Simulation summary

According to EAM (force field), beta-NiAl has a volume of 13.3 Å³ per atom. Measurements on NiAl (Pm-3m) find a volume of 11.96 Å³/atom (diffraction).
At the PET-OMAD-S (machine-learned potential) level, Cd3Cu3P4 in P-42m, tetragonal (at 4 GPa) shows a volume of 18.0 Å³ per atom.
According to LDA, rock salt CsBr in Fm-3m, cubic (at 1 GPa) has a volume of 41.8 Å³ per atom.
According to r2SCAN, Ti3IrSi4 in Pm, monoclinic has a volume of 14.4 Å³ per atom.
According to PBE+D3(BJ), ordered MoSe1.5Te0.5 in P3m1, trigonal (-0.5% uniaxial strain along [11-20]) has a volume of 20.7 Å³ per atom.
At the PET-OMat-S (machine-learned potential) level, W2AlN in P6_3/mmc, hexagonal shows a volume of 12.9 Å³ per atom.
According to PBE, Cu6SnSb in Pmm2, orthorhombic has a volume of 14.8 Å³ per atom.
At the PBEsol level, CeCu2Ge2 in I4/mmm shows a volume of 16.8 Å³ per atom.
According to MACE-MPA-0 (machine-learned potential), K2Si4O9 in P-1, triclinic (-0.8% uniaxial strain along [100]) has a volume of 16.7 Å³ per atom. Measurements on unstrained K2Si4O9 (P63/m) find a volume of 12.00 Å³/atom (diffraction).
At the PBEsol level, FeSe in R-3m, rhombohedral shows a volume of 15.4 Å³ per atom. In the lab, FeSe (P4/nmm) shows a volume of 19.68 Å³/atom (293 K, diffraction).
At the PBE level, WMo2 in Fmmm (+0.75% biaxial strain in the (001) plane) shows a volume of 16.1 Å³ per atom.
At the PBE level, Ti2RuAl3 in I-4m2, tetragonal shows a volume of 15.8 Å³ per atom.
According to PBEsol, W2GeSi3 in C2/m (+0.5% uniaxial strain along [100]) has a volume of 13.8 Å³ per atom.
At the SevenNet-l3i5 (machine-learned potential) level, In2BiSe4 in P4/nnc, tetragonal shows a volume of 32.4 Å³ per atom.
At the SevenNet-l3i5 (machine-learned potential) level, Hf4CrCN4 in R3m, rhombohedral shows a volume of 11.4 Å³ per atom.
At the GFN1-xTB (tight binding) level, WS2 in P6_3/mmc, hexagonal (-1.2% uniaxial strain along [11-20]) shows a volume of 16.9 Å³ per atom. Measurements on unstrained WS2 (P63/mmc) find a volume of 17.68 Å³/atom (diffraction).
At the MACE-MPA-0 (machine-learned potential) level, CuGaAsCl in Cc, monoclinic shows a volume of 24.0 Å³ per atom.
According to GFN1-xTB (tight binding), ordered Sn0.25Si0.25Ge0.5 in P3m1, trigonal (+1.5% uniaxial strain along [11-20]) has a volume of 25.9 Å³ per atom.
According to PET-OMat-S (machine-learned potential), half-Heusler NiMnSb in F-43m, cubic has a volume of 17.2 Å³ per atom. Measurements on it find a volume of 17.23 Å³/atom (diffraction).
At the GFN1-xTB (tight binding) level, MoSSe in P-6m2, hexagonal (P-6m2 order with 30% unlike pairs) (remark: doubtful: it relaxed to a cell whose proportions differ from the given one's by over 8%) shows a volume of 19.0 Å³ per atom.
At the revPBE level, Tl3TaSe4 in I-43m shows a volume of 34.2 Å³ per atom.
According to PBEsol, Cu12Sn3Sb in Pmm2, orthorhombic has a volume of 13.9 Å³ per atom.
According to PBE, Ti2Fe4SnC in P4/mmm, tetragonal (at 10 GPa) has a volume of 11.5 Å³ per atom.
At the PET-OMat-S (machine-learned potential) level, TiW4 in R-3m, rhombohedral shows a volume of 16.1 Å³ per atom.
According to rev-vdW-DF2, In2PI in P-6m2, hexagonal has a volume of 37.0 Å³ per atom.
At the LDA level, L12 MnPt3 in Pm-3m, cubic (at 12 GPa) shows a volume of 13.6 Å³ per atom. Experimentally, MnPt3 (Pm-3m) at ambient pressure has a volume of 14.83 Å³/atom (diffraction).
According to PBE+D3(BJ), CdI2-type PtSe2 (-3% biaxial strain in the (0001) plane) has a volume of 19.5 Å³ per atom. In experiments on unstrained PtSe2 (P-3m1), the volume is 20.18 Å³/atom (diffraction).
At the PET-OMat-S (machine-learned potential) level, Si2GeO6 in C222, orthorhombic shows a volume of 14.9 Å³ per atom.
At the LDA level, tiemannite (HgSe) shows a volume of 28.1 Å³ per atom. In the lab, HgSe (F-43m) shows a volume of 28.15 Å³/atom (diffraction).
According to r²SCAN+rVV10, ZrSiTe in P4/nmm, tetragonal (remark: doubtful: it relaxed to a cell whose proportions differ from the given one's by over 8%) has a volume of 22.4 Å³ per atom. As measured, it has a volume of 21.58 Å³/atom (diffraction).
At the PBEsol level, Mg2CdO3 in C2/m (+1.5% biaxial strain in the (100) plane) shows a volume of 10.9 Å³ per atom.
According to LDA, ordered NiGe0.25Si0.75 in Pm, monoclinic (+0.75% uniaxial strain along [001]) has a volume of 11.9 Å³ per atom.